At the r2SCAN meta-GGA level, Ba2WO3N [Immm, No. 71] shows a shear modulus μ of 65 GPa and an elastic modulus (E) of 167 GPa.
At the r2SCAN meta-GGA level, Zr3TaMo2B2N4 [Amm2, No. 38] shows a shear modulus μ of 179 GPa and an elastic modulus (E) of 446 GPa.
According to r2SCAN meta-GGA, Ni2Pd13 [P-1, No. 2] has a shear modulus μ of 58 GPa and an elastic modulus (E) of 156 GPa.
At the r2SCAN meta-GGA level, Co2Rh3 [P-3m1, No. 164] shows a shear modulus μ of 112 GPa and an elastic modulus (E) of 290 GPa.
According to r2SCAN meta-GGA, LuIrBe4 [F-43m] has a shear modulus μ of 88.1 GPa and an elastic modulus (E) of 223 GPa.
According to r2SCAN meta-GGA, W2MoN6 [Cmcm, No. 63] has a shear modulus μ of 232 GPa and an elastic modulus (E) of 575 GPa.
At the r2SCAN meta-GGA level, NaBiReTcO6 [R3, No. 146] shows a shear modulus μ of 63 GPa and an elastic modulus (E) of 165 GPa.
At the r2SCAN meta-GGA level, cubic cesium tin bromide shows a shear modulus μ of 10 GPa and an elastic modulus (E) of 26 GPa.
At the r2SCAN+U level, PdF2-type cobalt(II) fluoride shows a shear modulus μ of 51 GPa and an elastic modulus (E) of 135 GPa. When CoF2 (P42/mnm) is measured, the shear modulus is 39.2 GPa (single crystal, Voigt-Reuss-Hill average of measured single-crystal constants).
According to r2SCAN meta-GGA, Ti3VC4 [Cmmm, No. 65] has a shear modulus μ of 207 GPa and an elastic modulus (E) of 498 GPa.
At the r2SCAN+rVV10 level, Sb2TeS2 [R3m] shows a shear modulus μ of 21 GPa and an elastic modulus (E) of 52 GPa.
According to r2SCAN meta-GGA, Hf3Mn2RuO [F-43m, No. 216] has a shear modulus μ of 103 GPa and an elastic modulus (E) of 252 GPa.
According to r2SCAN+U, NaFeAl4O8 [P2/m, No. 10] has a shear modulus μ of 95 GPa and an elastic modulus (E) of 244 GPa.
According to r2SCAN meta-GGA, CoB [Pnma] has a shear modulus μ of 165 GPa and an elastic modulus (E) of 424 GPa.
At the r2SCAN meta-GGA level, CaCd2Cl6 [Pnnm, No. 58] shows a shear modulus μ of 15 GPa and an elastic modulus (E) of 38 GPa.
According to r2SCAN meta-GGA, Ti2Mn3Ge [P6_3/mmc, No. 194] has a shear modulus μ of 92 GPa and an elastic modulus (E) of 209 GPa.
At the r2SCAN meta-GGA level, CaZnS2 [Cmc2_1, No. 36] shows a shear modulus μ of 32 GPa and an elastic modulus (E) of 81 GPa.
According to r2SCAN meta-GGA, VFeP [Pnma] has a shear modulus μ of 138 GPa and an elastic modulus (E) of 345 GPa.
According to r2SCAN meta-GGA, Pd4Al3Ge [R3, No. 146] has a shear modulus μ of 70 GPa and an elastic modulus (E) of 183 GPa.
At the r2SCAN meta-GGA level, WRu3 [P-6m2, No. 187] shows a shear modulus μ of 144 GPa and an elastic modulus (E) of 377 GPa.
According to r2SCAN meta-GGA, AlN [Fm-3m] has a shear modulus μ of 240 GPa and an elastic modulus (E) of 558 GPa. As measured, AlN (P63mc) has a shear modulus of 131 GPa (ceramic, average over several tests, plate impact tests) and a Young's modulus of 300 GPa (ceramic, 95% purity, zero open porosity).
According to r2SCAN meta-GGA, ScVN2 [R-3m] has a shear modulus μ of 181 GPa and an elastic modulus (E) of 435 GPa.
According to r2SCAN meta-GGA, ReB [Cmcm, No. 63] has a shear modulus μ of 125 GPa and an elastic modulus (E) of 336 GPa.
According to r2SCAN meta-GGA, Co3Ga4 [R-3m, No. 166] has a shear modulus μ of 76 GPa and an elastic modulus (E) of 194 GPa.